In experiments on Zn0.8Mg0.2O (alloy, Fm-3m), the smallest direct gap is 4.73 eV (film, abstract says band gap).
Q: What does PBEsol give for rhombohedral Mg1 O5 Zn4 (space group R3m)?
A: The calculated minimum direct energy gap is 0.906 eV.

Task: estimate the LDA result for monoclinic Hf1 Ir1 P1 Zr1 (space group Pm) (on the lattice of HfZrCoP).
Answer: density of states within about 0.2 eV of the Fermi energy 0.636 states/eV per atom

Task: estimate the PW91 result for hexagonal B3 Ru2 (space group P6₃/mmc) (+2% biaxial strain in the (10-10) plane).
Answer: density of states within about 0.2 eV of the Fermi energy 0.232 states/eV per atom

Q: What does PBEsol give for orthorhombic Co1 Fe1 (space group Cmmm) (-1% uniaxial strain along [001]) (remark: without LO-TO splitting)?
A: The top zone-centre optical mode is 320 1/cm.

Task: estimate the PBEsol result for Hf2TiO6 (space group P-3m1).
Answer: formation energy per atom -3.27 eV/atom

Q: What does PBE give for trigonal Co4 Nb1 Ta1 (space group P3̄m1) (-2% biaxial strain in the (0001) plane)?
A: The calculated Eg is 0.00 eV.

Q: What does PBE give for tetragonal B1 Ga1 P2 (space group P4̄m2)?
A: The theoretical density is 3.719 g/cm3, the mean nearest-neighbor separation is 2.122 Å, the lattice constant a is 3.504 Å, the c lattice constant is 5.182 Å and the average distance from the Ga site to its 4 nearest neighbors is 2.312 Å.

Task: estimate the PBEsol result for monoclinic Al6 Nb1 Ta1 (space group C2/m) (+1.2% biaxial strain in the (001) plane).
Answer: V/N 15.9 Å^3/atom

Experimentally, unstrained SrTiO3 (cubic perovskite, Pm-3m) has a highest zone-centre phonon of 546 cm⁻¹ (earlier experimental reports).
Q: What does rigid-ion Morse (force field) give for tetragonal STO (+0.75% biaxial strain in the (001) plane) (remark: doubtful: this method may have relaxed the cell to another structure than the given one; without LO-TO splitting)?
A: The top zone-centre optical mode is 692 1/cm.

Q: What does PET-OMAD-S (machine-learned potential) give for hexagonal Ge1 Si1 (space group P6₃/mmc)?
A: The lowest zone-centre optic mode frequency (negative when imaginary) is 103.1 1/cm.

Task: estimate the LDA result for orthorhombic Cd1 Mg6 Se8 Zn1 (space group Cmmm) (-0.5% biaxial strain in the (100) plane).
Answer: ΔE vs. the undeformed cell 0.532 meV atom⁻¹ and mean in-plane normal stress in the tension-positive convention -0.773 GPa

Task: estimate the MEAM (force field) result for orthorhombic Co5 Cu3 (space group Fmm2).
Answer: V/N 11.5 Å^3/atom

Measurements on unstrained AuSn (P63/mmc) find a volume of 22.35 Å³/atom (diffraction).
Q: What does PBEsol give for δ-AuSn (space group P63/mmc) (+1% uniaxial strain along [11-20])?
A: The V/N is 22.6 Å^3/atom.

Q: What does PBE give for ScBN2 (space group Cm) (-1% biaxial strain in the (001) plane)?
A: The d_max from B to its first coordination shell is 1.701 Å and the εzz (z normal to the (001) plane) is 0.803 %.

Q: What does SCAN give for Al3PAsSb (space group P3m1) (-1% uniaxial strain along [11-20])?
A: The calculated Eg is 0.70 eV.

Q: What does r²SCAN give for monoclinic N6 Ta1 W5 (space group Pm) (-0.8% biaxial strain in the (001) plane)?
A: The lattice constant a is 5.723 Å, the b lattice parameter is 2.848 Å, the c lattice constant is 7.678 Å, the theoretical density is 15.97 g/cm3, the mean nearest-neighbor separation is 2.176 Å and the shortest W nearest-neighbour distance is 2.155 Å.

In the lab, unstrained InAs (F-43m) shows a volume of 27.79 Å³/atom (diffraction).
Task: estimate the PBEsol result for zinc-blende InAs (space group F-43m) (+1.5% uniaxial strain along [111]).
Answer: V/N 28.4 Å^3/atom

Q: What does r²SCAN give for C15 LaNi2 (space group Fd-3m) (+1.5% biaxial strain in the (111) plane)?
A: The lowest zone-centre optic mode frequency (negative when imaginary) is 93.93 1/cm.

Q: What does MACE-MPA-0 (machine-learned potential) give for rhombohedral Ge3 N8 Si3 (space group R3) (+1.2% biaxial strain in the (10-10) plane)?
A: The V/N is 10.9 Å^3/atom.

Q: What does non-SCC DFTB (tight binding) give for orthorhombic silica (SiO₂) (space group Ima2) (+1.5% uniaxial strain along [100])?
A: The ΔE vs. the undeformed cell is 0.457 meV atom⁻¹ and the σ (uniaxial, tension positive) is 0.643 GPa.

Q: What does PBE give for trigonal Ba1 S3 Sn1 (space group P3m1) (remark: doubtful)?
A: The density of states within about 0.2 eV of the Fermi energy is 0.262 states/eV per atom.

Task: estimate the GW (G0W0 from PBE) result for Sn2TiSiO8 (space group I-4m2).
Answer: calculated minimum direct energy gap 3.932 eV

Experimentally, unstrained AlN (adamantine, P63mc) has a band gap of 6.2 eV (300 K).
Q: What does PBE give for w-aluminum nitride (+3% biaxial strain in the (0001) plane, other dimensions held)?
A: The calculated minimum direct energy gap is 3.825 eV.

Q: What does SevenNet-0 (machine-learned potential) give for tetragonal Al1 As1 Lu1 Mn2 (space group I4mm) (remark: without LO-TO splitting)?
A: The top zone-centre optical mode is 359 1/cm.

Q: What does PET-MAD-S 1.6+D3(BJ) (machine-learned potential) give for trigonal Ga3 In1 S1 Se3 (space group P3m1) (+4.5% uniaxial strain along [1-100])?
A: The lowest zone-centre optic mode frequency (negative when imaginary) is 19.93 1/cm.

Task: estimate the PET-MAD-S 1.6 (machine-learned potential) result for orthorhombic Al1 Ta1 (space group Cmmm).
Answer: V/N 16.4 Å^3/atom

Q: What does PBEsol give for a free-standing 2D crystal of Cd2 S1 Se1 (on the lattice of Sn2SSe)?
A: The mean nearest-neighbor separation is 2.580 Å, the thickness excluding van der Waals radii is 2.934 Å and the mean first-shell distance at the Cd site is 2.831 Å.

Task: estimate the PET-OMat-S (machine-learned potential) result for monoclinic S3 Se1 Sn2 (space group Cm) (Cm order with 42% unlike pairs) (remark: doubtful: it includes the strain energy of another functional's geometry).
Answer: relative energy vs. the Cm ordering with 38% heteroatomic pairs 0.511 meV atom⁻¹

Q: What does PBE give for orthorhombic Co2 O3 Sr1 (space group Cmmm)?
A: The V/N is 13.4 Å^3/atom.

Task: estimate the MACE-MPA-0+D3(BJ) (machine-learned potential) result for Pb2TiSnO6 (space group Fm-3m).
Answer: G_Hill 33.93 GPa, Hill-averaged Young's modulus 95.42 GPa, second-order elastic constant C11 284.2 GPa, second-order elastic constant C12 112.1 GPa, second-order elastic constant C44 16.06 GPa and polycrystalline Poisson's ratio ν (Hill average) 0.406

Task: estimate the HSE06@PBE result for monoclinic S3 Te1 Zn4 (space group Cm).
Answer: calculated minimum direct energy gap 1.693 eV

Q: What does SCAN give for vacancy-ordered double perovskite cesium chloroplatinate (space group Fm3̄m) (+1% uniaxial strain along [111])?
A: The electron band mass is 0.87 mₑ.